formula  symmetry  case  lab value  method  remark  result
RuCu9Al2  P-3m1  at 2.5 GPa  -  r²SCAN  -  change in cell volume -1.445 %
PtZrSi  F-43m, #216  ε_biax = -0.5% in the (001) plane  -  PBE  -  E_strain 0.689 meV per atom; mean in-plane stress σ∥ (positive = tensile) -1.039 GPa
w-InN  -  +1.5% strain along [1-100], no Poisson relaxation  -  r²SCAN  -  min. optical phonon freq. at Γ (imag. as negative) 87.58 1/cm
Al3GaN2P2  Pm, #6  -  -  PET-OMat-S (machine-learned potential)  -  min. optical phonon freq. at Γ (imag. as negative) 119.5 1/cm
Ge2BiSbTeSe4  Cm, #8  ε_biax = -2.4% in the (100) plane  -  HSE06@PBE  -  calculated lowest direct band-gap energy E_dir 0.439 eV
3R-MoSe2  R3m  +1.5% biaxial strain in the (0001) plane, other dimensions held  MoSe2 (bilayer, P63/mmc): highest zone-centre phonon = 354 cm⁻¹ (few layers, 2 layers, 4 K, near-resonant Raman)  GFN1-xTB (tight binding)  doubtful: it relaxed to a cell whose proportions differ from the given one's by over 8%; without LO-TO splitting  highest-frequency Γ mode without LO–TO splitting 284 1/cm
AgCoRhF6  P42nm  -  -  r²SCAN  -  largest local magnetic moment (spin contribution) 2.710 Bohr magnetons
Ge2Si  C2/m, #12  -  -  PBE  -  calculated lowest direct band-gap energy E_dir 1.014 eV
Cr5Te8  P-3m1  at 1 GPa  -  LDA  -  calculated electronic band gap 0.0 eV
Ti3Zr3C4  P3m1  -  -  LDA  -  mass per unit volume 5.750 g/cm^3; mean nearest-neighbour distance 2.154 angstrom; a-axis lattice constant 3.155 angstrom; length of lattice vector c 15.59 angstrom; Zr-site bond distance averaged over the first neighbor shell 2.253 angstrom
PtHfGe2  Pmn21, #31  ε_biax = -1% in the (001) plane  -  PBE  -  calculated electronic band gap 0.0 eV
NbYO4  P2/c, #13  ε_biax = -1% in the (010) plane  -  PBEsol  -  E_strain 2.776 meV per atom; mean in-plane stress σ∥ (positive = tensile) -3.481 GPa
TaHfC2  P4/mmm, #123  -  -  PBE  -  enthalpy of formation -0.8 eV atom⁻¹
hexagonal GeSb2Te4  R-3m, #166  -  -  rVV10  -  min. optical phonon freq. at Γ (imag. as negative) -28.84 1/cm
ReTi2WS8  P-6m2, #187  ε_biax = +1.6% in the (0001) plane  -  PBE+D3(BJ)  -  (0001) out-of-plane strain -0.361 %
ordered W0.5Mo0.5O3  P21, #4  ε_biax = +0.8% in the (001) plane  -  PBEsol  -  E_strain 0.827 meV per atom; mean in-plane stress σ∥ (positive = tensile) 1.079 GPa
Cu4In3GaO8  P-3m1  -  -  PBEsol  -  atomic volume 13 Å³/atom
InBAs2  P-4m2  -  -  PET-OMAD-S (machine-learned potential)  -  atomic volume 20 Å³/atom
MoVH  Cm, #8  lattice parameters set to TiMoH values  -  PBE  -  electronic density of states near the Fermi level (within about 0.2 eV) 0.551 states/eV per atom; average Fermi velocity 3.973 10⁵ m/s
pyrite-type SiP2  Pa-3  -  volume = 15.28 Å³/atom (diffraction)  PBE+D3(BJ)  -  atomic volume 15 Å³/atom
Zn2SnS3  I4/mmm, #139  -  -  PBE  -  electronic density of states near the Fermi level (within about 0.2 eV) 0.189 states/eV per atom
ordered NiSi0.75Ge0.25  Pm, #6  uniaxial [100] strain of +1%  -  PET-MAD-S 1.6 (machine-learned potential)  -  E_strain 0.443 meV per atom; uniaxial stress (tension positive) 1.183 GPa
NiClI  R3m, #160  -  -  PET-OMat-S+D3(BJ) (machine-learned potential)  -  K0 46 GPa
SnPb3Se4  P4mm, #99  -  -  rev-vdW-DF2  doubtful: the gap is so narrow that the bands may be crossed or inverted  calculated lowest direct band-gap energy E_dir 0.490 eV